rev-vdW-DF2 predicts that R-Nb2O5 in C2/m has an atomic volume of 14 Å^3/atom. Experiment gives it a volume of 14.64 Å³/atom (diffraction).

r²SCAN predicts that Ca4 S1 Se2 Te1 in P4̄m2 has a CBM effective mass of 0.33 m0.

PET-OMat-S (machine-learned potential) predicts that Al1 Au2 La1 in R3̄m (remark: doubtful: it relaxed to a cell whose proportions differ from the given one's by over 8%) has an enthalpy of formation of -0.7 eV atom⁻¹.

optB88-vdW gives Al2 Hf1 Ti1 in P4/mmm (+4.5% shear deformation between [001] and [110]) an average DOS within approximately ±0.2 eV of the Fermi level of 0.827 states/eV per atom, a mean magnitude of the group velocity on the Fermi surface of 4.009 10⁵ m/s, an energy difference ΔE with respect to the unstrained lattice of 11.16 meV per atom and a shear stress τ of 4.527 GPa.

HSE predicts that S2 Se1 Te2 Zn5 in R3m (under uniaxial strain of +1.5% in the [11̄00] direction) (remark: without LO-TO splitting) has a maximum zone-center phonon frequency (no LO-TO splitting) of 324 1/cm.

GGA-PBEsol gives Al1 Ga1 La1 Y1 in Amm2 a room-temperature resistivity of 88 μΩ cm.

HISS gives Ag1 O4 V1 Zn1 in I4̄ ((100) plane strained biaxially by -0.8%) a calculated minimum direct energy gap of 4.853 eV, an energy difference ΔE with respect to the unstrained lattice of 0.486 meV per atom and an average of the two in-plane principal stresses (tension taken as positive) of -0.633 GPa.

r²SCAN gives ScHfRu2 in Immm a density of 10.71 g/cm3, an average nearest-neighbor distance of 2.777 Å and an average distance from Hf to its 8 nearest neighbors of 2.778 Å.